Calculated properties

| compound | space group | case | theory | remark | E$_{f}$ [eV/atom] | experiment |
|---|---|---|---|---|---|---|
| InAlO$_{3}$ | #155 | - | SevenNet-0 (machine-learned potential) | - | -2.23 | - |
| Sr$_{2}$AgTlO$_{4}$ | #123 | - | MACE-MPA-0 (machine-learned potential) | - | -1.55 | - |
| rock salt VO | - | - | GGA-PBEsol | not the ground state; doubtful | -1.58 | formation enthalpy = -432 kJ/mol (298 K) |
| Cd4S3Se | Pm | - | rSCAN | doubtful: it includes the strain energy of another functional's geometry | -0.80 | - |
| CoAl | #166 | spins ferromagnetic | GGA-PBE | - | -0.25 | CoAl (ξ): formation enthalpy = -110 kJ/mol |
| BeHfSi | #194 | - | WC | - | -0.69 | - |
| TiNbCu4Al2 | P4/mmm | - | GGA-PBE | - | -0.20 | - |
| NaLiS$_{2}$ | #194 | - | GGA-PBEsol | - | -0.90 | - |
| pyrite-type OsS$_{2}$ | - | - | GGA-PBEsol | - | -0.51 | formation enthalpy = -146.9 kJ/mol (298 K) |
| HfTa$_{2}$C$_{3}$ | #63 | - | GGA-PBE | doubtful: it includes the strain energy of another functional's geometry | -0.80 | - |
| InBC | P63/mmc | - | PET-OMAD-S (machine-learned potential) | - | 0.42 | - |
| Ta$_{2}$Nb$_{2}$WC$_{5}$ | #44 | - | PET-OMat-S (machine-learned potential) | - | -0.41 | - |
| HfTaGe$_{2}$ | #123 | - | GGA-PBEsol | - | -0.29 | - |
| zinc blende PbSe | - | - | r²SCAN+rVV10 | doubtful: it includes the strain energy of another functional's geometry | -0.38 | PbSe (clausthalite, Fm-3m): formation enthalpy = -24.6 kcal/mol |
| ZnSn | #61 | - | GGA-PBEsol | - | 0.12 | - |
| Li$_{2}$TaNbO$_{6}$ | #12 | - | GGA-PBE | doubtful: it includes the strain energy of another functional's geometry | -2.58 | - |